First-principles data

ZnHgSeTe (#160)
functional: Stillinger-Weber (force field)
cell volume per atom: 27.7 Å³/atom

Co3Cu (P4/mmm)
functional: vdW-DF-cx
magnetic moment per atom: 1.15 μB/atom

wurtzite boron monophosphide (#186), under 5 GPa pressure
functional: PET-MAD-S 1.6 (machine-learned potential)
remark: without LO-TO splitting
ω$_{max}$(Γ): 835 1/cm
lab value: BP (zinc blende, F-43m) at ambient pressure: highest zone-centre phonon = 794 cm⁻¹ (300 K, Raman scattering)

Mn$_{2}$CuCoGe$_{2}$ (#187)
functional: GGA-PBE
cell volume per atom: 12.9 Å³/atom

NiCuIn (#156), under 10 GPa pressure
functional: SevenNet-0 (machine-learned potential)
cell volume per atom: 13.6 Å³/atom

Rb$_{2}$PtF$_{6}$ (rubidium hexafluoroplatinate(IV)) (#164)
functional: PBE0@PBE
calculated E$_{gap}$: 5.51 eV

Mg3ZnO4 (Imm2), +2% uniaxial strain along [100]
functional: MACE-MPA-0 (machine-learned potential)
cell volume per atom: 11.4 Å³/atom

NaSmS2 (R-3m)
functional: r²SCAN
electronic DOS in a window of about ±0.2 eV centered on the Fermi energy: 0.355 states/eV per atom
average v$_{F}$: 1.111 10⁵ m/s
spin polarization P close to the Fermi level: 100 %
highest spin moment of any atom: 4.938 Bohr magnetons